{"compound": "monoclinic Pb3Zr2TiO9", "space_group": "Pm, no. 6", "system": "under biaxial strain of +2% in the (001) plane", "method": "SevenNet-0+D3(BJ) (machine-learned potential)", "remark": "doubtful", "atomic volume [Å³ per atom]": 15}
{"compound": "RbFeF4", "space_group": "P4/mmm", "method": "PBEsol", "formation energy from the elements [eV/atom]": -2.4}
{"compound": "trigonal InBN2", "space_group": "P3m1, no. 156", "method": "PBE", "CBM effective mass [mₑ]": 0.16}
{"compound": "trigonal Al2AsP", "space_group": "P3m1, no. 156", "method": "PBE+D3", "atomic volume [Å³ per atom]": 22}
{"compound": "monoclinic KCoGe2O6", "space_group": "C2/c, no. 15", "method": "PBE+U", "total magnetic moment per atom [Bohr magnetons per atom]": 0.0}
{"compound": "Pb2TiMnO6", "space_group": "P4/mmm", "method": "PBE", "calculated density [g cm⁻³]": 8.435, "average nearest-neighbor distance [Å]": 2.098, "lattice parameter a [Å]": 3.935, "c-axis lattice parameter [Å]": 7.797, "mean distance between the lead site and the 12 closest atoms [Å]": 2.774}
{"compound": "TiWCu2", "space_group": "Pmm2", "method": "PBE", "formation energy from the elements [eV/atom]": 0.2}
{"compound": "orthorhombic B3NP2", "space_group": "Imm2, no. 44", "method": "PBEsol", "atomic volume [Å³ per atom]": 10}
{"compound": "Pt3Zn3Sn2", "space_group": "Pmm2", "system": "+2% uniaxial strain along [100]", "method": "PBEsol", "mean density of states in a window of roughly ±0.2 eV centred on EF [states/eV per atom]": 0.289, "E_strain [meV/atom]": 0.988, "uniaxial stress σ (positive in tension) [GPa]": 1.141}
{"compound": "monoclinic Na2CoSnO4", "space_group": "C2/m, no. 12", "method": "PBE", "lattice parameter a [Å]": 10.99, "b lattice parameter [Å]": 3.148, "c-axis lattice parameter [Å]": 5.539, "calculated density [g cm⁻³]": 5.058, "average nearest-neighbor distance [Å]": 2.189, "β angle of the conventional unit cell [deg]": 99.83}
{"compound": "orthorhombic CsB2C6", "space_group": "Amm2, no. 38", "system": "-0.8% uniaxial deformation along [010]", "method": "PBE", "remark": "doubtful", "E_strain [meV/atom]": 1.007}
{"compound": "K5NaSe3", "space_group": "P-62m", "method": "PET-OMat-S (machine-learned potential)", "atomic volume [Å³ per atom]": 38}
{"compound": "Na2PdC2", "space_group": "P-3m1", "system": "+2% biaxial strain in the (0001) plane", "observed": "unstrained Na2PdC2 (P-3m1): smallest direct gap = 2.09 eV (powder, diffuse reflectance)", "method": "PBEsol", "calculated bandgap [eV]": 0.7}
{"compound": "trigonal W2Sn2SeTe7", "space_group": "P3m1, no. 156", "method": "vdW-DF2", "remark": "doubtful: it includes the strain energy of another functional's geometry", "formation energy from the elements [eV/atom]": 0.2}
{"compound": "InGa4Sb5", "space_group": "R3m", "system": "-1% uniaxial strain along [0001]", "method": "PET-OMat-S (machine-learned potential)", "E_strain [meV/atom]": 0.772, "uniaxial stress σ (positive in tension) [GPa]": -0.784}
{"compound": "tetragonal ZnGeAs2", "space_group": "P-4m2, no. 115", "observed": "ZnGeAs2 (I-42d): transverse speed of sound = 2.73 km/s", "method": "r2SCAN", "Hill-averaged shear modulus GH [GPa]": 41.58, "Hill-averaged Young's modulus [GPa]": 104.3, "ΔE relative to I-42d [meV/atom]": 27.96, "VRH Poisson's ratio": 0.255, "polycrystalline longitudinal sound velocity [km s⁻¹]": 4.871, "polycrystalline shear wave velocity [km s⁻¹]": 2.794}